Calculated properties

At the LAK level, Y2BiO2 (I4/mmm) shows a calculated band gap of 0.00 eV. When it is measured, the band gap is 0 eV (a metal, no gap).
At the HSE06 level, ZnCN₂ (R3̄m, #166) shows a calculated band gap of 3.40 eV. In the lab, ZnCN2 (I-42d) shows a band gap of 4.32 eV (indirect gap).
According to HSE06+D3, YTaS₄ (P2/m, #10) has a calculated band gap of 1.03 eV.
At the LDA level, Rb₄ZnCdPbSn (Cm, #8) (remark: doubtful: the gap is so narrow that the bands may be crossed or inverted) shows a calculated band gap of 0.10 eV.
According to r²SCAN, CrMoB₃ (Amm2, #38) (1/1 SL) has a calculated band gap of 0.00 eV.
According to GAM, Sc₂GeTe (R3̄m, #166) has a calculated band gap of 0.00 eV.
At the HSE03 level, Mg₃ZnSe₂S₂ (Pm, #6) (2/2 SL) shows a calculated band gap of 3.14 eV.
According to AM05, CdSc2O (R-3m) has a calculated band gap of 0.00 eV.